At the PBEsol+D3(BJ) level, IO₂F (Cc) ((010)-plane biaxial strain: +3%) (remark: doubtful: it relaxed to a cell whose proportions differ from the given one's by over 8%) shows a V/N of 15 Å³ per atom.
At the PBEsol+SOC level, N₂H₈AtCl (F4̄3m) (at 1.5 GPa) shows a V/N of 11 Å³ per atom.
According to r²SCAN+SOC, Ta₃Nb₃CN₂ (P3m1) has a V/N of 14 Å³ per atom.
At the PET-OMAD-S (machine-learned potential) level, La₂Lu₂S₄TeSe (C2) shows a V/N of 30 Å³ per atom.
In experiments on CuAlSe2 (I-42d) at ambient pressure, the volume is 21.54 Å³/atom (diffraction). At the MACE-MPA-0+D3(BJ) (machine-learned potential) level, CuAlSe₂ (Pm) (at 0.5 GPa) shows a V/N of 20 Å³ per atom.
According to DFT-r2SCAN, VFeF6 (R-3) (+2% biaxial strain in the (0001) plane) has a V/N of 13 Å³ per atom.
According to DFT-PBEsol, Cs₂KZrOBr₅ (I4mm) has a V/N of 34 Å³ per atom.
According to DFT-r2SCAN, ordered Sc₀.₅Al₀.₅N (R3m) ((0001)-plane biaxial strain: +3%) has a V/N of 13 Å³ per atom.
At the GAM level, AgAl₇ (Pmmm) shows a V/N of 16 Å³ per atom.
At the DFT (LDA) level, BaIrAsO6 (P312) shows a V/N of 14 Å³ per atom.
According to PET-OMAD-S (machine-learned potential), TiMo₂Si₂C₅ (R3m) ((0001)-plane biaxial strain: -2%) has a V/N of 11 Å³ per atom.
In the lab, Sb2Te3 (R-3m) shows a volume of 31.24 Å³/atom (diffraction). According to MACE-MPA-0+D3(BJ) (machine-learned potential), tellurantimony (Sb₂Te₃) has a V/N of 32 Å³ per atom.
According to PET-MAD-S 1.6 (machine-learned potential), Ru₃Ge₂ (P3̄m1) has a V/N of 15 Å³ per atom.
At the r²SCAN+D3(BJ)-ATM level, Cu5Ga (Cmmm) (+1% biaxial strain in the (001) plane) shows a V/N of 12 Å³ per atom.
Measurements on unstrained CdS (P63mc) find a volume of 25.12 Å³/atom (diffraction). At the HISS+SOC level, wurtzite CdS (P6₃mc) (ε_[11̄00] = -0.75%, uniaxial) shows a V/N of 25 Å³ per atom.
Measurements on NiSn (P63/mmc) find a volume of 18.18 Å³/atom (diffraction). At the WC level, NiSn (P6₃/mmc) shows a V/N of 17 Å³ per atom.
Experimentally, unstrained Cu3AsS4 (Pmn21) has a volume of 18.37 Å³/atom (diffraction). According to MACE-MPA-0 (machine-learned potential), Cu3AsS4 (I-42m) (+2% uniaxial strain along [100]) has a V/N of 19 Å³ per atom.
According to BEEF-vdW, ZrNiAuAl (P3̄m1) has a V/N of 17 Å³ per atom.
At the DFT-r2SCAN level, TiTaMo2 (F-43m) shows a V/N of 16 Å³ per atom.
At the optB88-vdW level, Hf2Ir2BiSb (P-4m2) shows a V/N of 22 Å³ per atom.
At the DFT-r2SCAN level, KInO₂ (P6₃/mmc) ((112̄0)-plane biaxial strain: +2%) shows a V/N of 15 Å³ per atom.
At the MACE-MPA-0 (machine-learned potential) level, Hf₂InC MAX phase shows a V/N of 18 Å³ per atom.
As measured, LaSF (P4/nmm) has a volume of 19.09 Å³/atom (diffraction). At the DFT-r2SCAN level, LaSF (P6̄m2) shows a V/N of 20 Å³ per atom.
At the DFT-HSE06 level, Ti₅Cr (P4/mmm) shows a V/N of 16 Å³ per atom.
Experiment gives GaAsO4 (P3121) a volume of 13.61 Å³/atom (173 K, diffraction). At the DFT-r2SCAN level, GaAsO₄ (Cmmm) shows a V/N of 10 Å³ per atom.
According to PET-OMAD-S (machine-learned potential), Hg₂AgAlTe₄ (I4̄2m) has a V/N of 32 Å³ per atom.
According to DFT-HSE06, Ga₃NPSb (P3m1) has a V/N of 20 Å³ per atom.
According to SCAN, BaMgC₄ (Cmmm) has a V/N of 19 Å³ per atom.
According to WC, Nb5VIn2 (I4/mmm) has a V/N of 18 Å³ per atom.
According to DFT-PBEsol, Ru₂Co₂Ni (P2/m) has a V/N of 12 Å³ per atom.
Measurements on SnTe (Fm-3m) find a volume of 31.11 Å³/atom (diffraction). According to DFT (LDA), rock-salt SnTe (Fm3̄m) has a V/N of 30 Å³ per atom.
At the rMS-RPBEl level, Cs₂SeF₂Br₂Cl₂ (Fmmm) shows a V/N of 38 Å³ per atom.